Calculated properties

According to PET-OMAD-S (machine-learned potential), ordered Sc₀.₆Al₀.₄N in C2/m, #12 (+0.75% uniaxial strain along [100]) has a mean atomic volume of 10.1 Å^3/atom. At the DFT-r2SCAN level, α-CoSO₄ (at 1.5 GPa) shows a mean atomic volume of 10.9 Å^3/atom. As measured, CoSO4 (Pnma) at ambient pressure has a volume of 11.45 Å³/atom (diffraction). At the PET-OMAD-S (machine-learned potential) level, rhombohedral perovskite KNbO₃ shows a mean atomic volume of 12.9 Å^3/atom. Measurements on KNbO3 (P4mm) find a volume of 12.98 Å³/atom (diffraction). At the MACE-MPA-0+D3(BJ) (machine-learned potential) level, Cs2SrV4O12 in P4/mmm (+1.5% uniaxial strain along [001]) shows a mean atomic volume of 19.4 Å^3/atom. In the lab, unstrained Cs2SrV4O12 (P4/mmm) shows a volume of 18.41 Å³/atom (diffraction). According to PET-MAD-S 1.6 (machine-learned potential), MgCdH3F in Amm2 has a mean atomic volume of 11.5 Å^3/atom. At the DFT-PBE level, Ta₄FeP in P4/mcc, #124 shows a mean atomic volume of 15.8 Å^3/atom. According to PET-OMAD-S (machine-learned potential), ordered Hf₀.₇₅Zr₀.₂₅O₂ in P4̄2m, #111 has a mean atomic volume of 10.9 Å^3/atom. At the DFT-PBEsol level, CsInCl₄ in P4₂/nmc, #137 (at 2 GPa) shows a mean atomic volume of 32.3 Å^3/atom.